First-principles data

Q: What does PBE0 give for Ba17Ca9CrO27 (Cm)?
A: The atomic volume is 18 Å^3/atom.

Q: What does r2SCAN+rVV10 give for Cu19Sn16 (P1)?
A: The elongation of the equilibrium crystal habit is 1.05, the Wulff shape flatness is 1.02, the relative area of the most exposed facet family in the Wulff construction is 10 %, the surface energy weighted by Wulff facet area fractions is 1.08 J m-2, the energy of formation for a particle 5 nanometres in size is 0.142 eV atom⁻¹ and the sphericity of the Wulff shape is 0.96.

Task: estimate the r2SCAN+rVV10 result for breyite (CaSiO3) (P-1).
Answer: formation energy -3.3 eV atom⁻¹
In the lab, it shows a formation enthalpy of -390.6 kcal/mol (wollastonite, 298 K).

Q: What does r2SCAN+rVV10 give for SmCrB4 (Pbam) (non-spin-polarized)?
A: The atomic volume is 10 Å^3/atom.

Q: What does r²SCAN give for V54O (P-4m2) (no spin)?
A: The calculated density is 6.34 g cm⁻³, the E_coh per atom is 4.70 eV atom⁻¹ and the density of states at the Fermi level is 1.501 per eV per atom.

Q: What does RPBE give for the (010) surface of Rb3AgSi4 (Pmmn) (remark: relaxed again to a volume 9% larger than its try's)?
A: The ΔE_ads(CO) at the RPBE level is -0.26 eV.

Q: What does r2SCAN+rVV10 give for Ni4Pt5 (I4/mmm)?
A: The bulk modulus B0 is 249 GPa.

Q: What does PBEsol give for rock salt TiC (Fm-3m)?
A: The calculated band gap Eg is 0.0 eV.

Task: estimate the r2SCAN+rVV10 result for Zn(SH)Br (P63mc).
Answer: formation energy -0.6 eV atom⁻¹

Task: estimate the r²SCAN result for cubic perovskite BaMoO3 (Pm-3m).
Answer: elongation of the equilibrium crystal habit 1, Wulff shape flatness 1, surface energy weighted by Wulff facet area fractions 1.351 J m-2, energy of formation for a particle 5 nanometres in size -2.503 eV atom⁻¹ and sphericity of the Wulff shape 0.97

Task: estimate the r²SCAN result for inverse perovskite Yb3SnO.
Answer: atomic volume 22 Å^3/atom
Measurements on it find a volume of 22.63 Å³/atom (diffraction).

Task: estimate the r²SCAN result for a (100) slab of Sc2Ge (Pnma).
Answer: E_surf 1.5 J m-2

Task: estimate the r²SCAN result for a (110) slab of Au32SeS15 (P-43m) (remark: perhaps lowered by a distortion).
Answer: E_surf 0.5 J m-2

Task: estimate the r²SCAN result for interstitial C in Hf3N (R-3c).
Answer: E_bind (single C interstitial) 1.55 eV, relaxation volume of one C interstitial 3.2 Å^3 and change in total magnetic moment of the cell on adding one C atom 0.00 μ_B

Task: estimate the r²SCAN result for graphitic C3N4 (P-6m2) (non-spin-polarized).
Answer: formation energy 0.4 eV atom⁻¹

Q: What does r²SCAN give for Nb3Be3Ga2 (Cmcm)?
A: The bulk modulus B0 is 164 GPa.